Calculated properties

rev-vdW-DF2 gives ordered WSe1.25Te0.75 (Cm, monoclinic) (+3.6% uniaxial strain along [010]) (remark: doubtful) an electron band mass of 0.55 m₀. PET-OMAD-S (machine-learned potential) predicts that MgScPt4Si2 (Amm2) has a K_0 of 164 GPa. GGA-PBEsol predicts that antiperovskite Ca3SnO (+1.5% uniaxial strain along [111], other dimensions held) (remark: doubtful) has a calculated electronic band gap of 0.0 eV. r²SCAN predicts that calcium hydride (CaH2) (Fm-3m, cubic) (-0.5% biaxial strain in the (001) plane) has an E_strain of 0.332 meV/atom and an avg. in-plane stress (+ = tension) of -0.560 GPa. PET-OMAD-S (machine-learned potential) predicts that low-temperature monoclinic barium bismuthate (P21/c, monoclinic) (+1% biaxial strain in the (001) plane) has an E_strain of 2.098 meV/atom and an avg. in-plane stress (+ = tension) of 2.025 GPa. HSE predicts that Fe6InGaB (P-6, hexagonal) (no spin) has a calculated electronic band gap of 0.0 eV. GGA-PBEsol predicts that SnZnSSe (P2/m) has a mean atomic volume of 21 A^3/atom. r²SCAN gives Pd3Ni3Cd2 (Pmmm, orthorhombic) a polycrystalline longitudinal elastic wave velocity v_l of 4.569 km/s, a S-wave velocity of the polycrystalline material of 2.178 km/s and a θ_D^el of 300.0 K. r²SCAN+rVV10 predicts that Sc2MgGeO5 (P3m1, trigonal) has a reciprocal of the direction-averaged inverse hole effective mass of 3.571 m₀ and a median optical transition energy E_med of 6.938 eV. rMS-RPBEl gives Ni8N (Fm-3m, cubic) (+1.5% uniaxial strain along [001], other dimensions held) a DOS near E_F (about ±0.2 eV) of 1.148 states/eV per atom, a spin polarisation near the Fermi level of -45.87 % and a maximum local spin moment of 0.782 μ_B. r²SCAN predicts that B20 chromium monogermanide (remark: doubtful) has a mean atomic volume of 14 A^3/atom. r²SCAN predicts that MgCd2Zn2O5 (I-4m2, tetragonal) has an a of 3.344 Å, a cell parameter along the c axis of 24.19 Å, a theoretical density of 5.644 g/cm3, an average distance from each atom to its closest neighbor of 2.025 Å, a minimum first-shell distance around Cd of 2.196 Å and a d_max from Cd to its first coordination shell of 2.198 Å. vdW-DF3-opt2 predicts that Si2Ge3C (Cm, monoclinic) has a calculated electronic band gap of 0.0 eV. Experiment gives Ba2Fe2OSe2F2 (I4/mmm) a volume of 19.08 Å³/atom (293 K, diffraction). GGA-PBEsol gives Ba2Fe2OSe2F2 (I4/mmm) a mean atomic volume of 18 A^3/atom. HSE predicts that Ba2Bi2O5 (Ima2, orthorhombic) (-1.5% biaxial strain in the (001) plane) has a calculated smallest valence-to-conduction band gap at the same k-point of 2.478 eV, an E_strain of 4.000 meV/atom and an avg. in-plane stress (+ = tension) of -2.042 GPa. vdW-DF gives RuIr3O8 (Immm, orthorhombic) (-2% biaxial strain in the (100) plane) a mean atomic volume of 11 A^3/atom. r²SCAN+D3(BJ) gives C2ZnN2 (I-42d, tetragonal) a mean atomic volume of 20 A^3/atom. HSE predicts that Mn6ZnSn (Pm, monoclinic) (at 4 GPa) (remark: doubtful: the cells may be in different spin or electronic states, so their differences needn't come from the stated change) has a magnetization M of 0.1 μB/atom. r²SCAN gives CrMoO6 (P4/mmm, tetragonal) a DOS near E_F (about ±0.2 eV) of 0.453 states/eV per atom. GGA-PBEsol predicts that BeCu3O4 (P-43m) (remark: doubtful: the cell is unstable against strain in DFT) has a Hill shear modulus of 34.59 GPa, a VRH-averaged elastic modulus E of 97.22 GPa, a c11 of 225.1 GPa, a c12 of 143.5 GPa, a c44 of 30.99 GPa and a Poisson's ratio ν_H in the Hill approximation of 0.405. SevenNet-l3i5 (machine-learned potential) predicts that Sr4Ga2C (I41/amd, tetragonal) has a ΔE_f of 0.0 eV atom⁻¹. GFN1-xTB (tight binding) gives GaAlPAs (Pmm2) a mean atomic volume of 22 A^3/atom. HSE gives copper zinc tin sulfide (Cu2ZnSnS4) (Pmn21, orthorhombic) a calculated smallest valence-to-conduction band gap at the same k-point of 1.407 eV and a median optical transition energy E_med of 6.608 eV. HSE predicts that Co4CuSn5 (P4/mmm, tetragonal) has a calculated electronic band gap of 0.0 eV.